First-principles data

| Crystal | Symmetry | System | lab value | Method | Average volume per atom [Å³ per atom] |
|---|---|---|---|---|---|
| A15 GeMo3 | Pm-3n | - | - | DFT (LDA) | 14.5 |
| Cu | Fm-3m | (001) in-plane biaxial strain of +0.75% | unstrained Cu (Fm-3m): volume 11.81 Å³/atom (diffraction) | MEAM (force field) | 11.8 |
| rock salt SSc | Fm-3m | - | volume 17.23 Å³/atom (diffraction) | DFT-r2SCAN | 17.7 |
| CLa2 | R-3m | - | - | DFT-PBE | 28.0 |
| CNNbW | P3m1 | - | - | DFT-PBE | 10.8 |
| ordered MoAs0.5P0.5 | P-6m2 | - | - | DFT-r2SCAN | 15.2 |
| fluorite-type SiO2 | Fm-3m | - | SiO2 (P3221): volume 12.54 Å³/atom (diffraction) | BKS (force field) | 6.8 |
| B3 AlAs | - | -2% strain applied along the [111] axis | unstrained AlAs (F-43m): volume 22.67 Å³/atom (diffraction) | GFN1-xTB (tight binding) | 21.5 |
| TiSi | Fm-3m | - | - | DFT-PBE | 16.5 |
| half-Heusler NiSbSc | F-43m | (001) in-plane biaxial strain of +2.25% | - | DFT-PBEsol | 18.9 |
| CGeTi2 MAX phase | - | pressurized to 12 GPa | - | DFT-r2SCAN | 12.5 |
| brucite MgH2O2 | P-3m1 | at 6 GPa | MgH2O2 (P-3m1) at ambient pressure: volume 8.20 Å³/atom (diffraction) | PET-OMat-S+D3(BJ) (machine-learned potential) | 7.3 |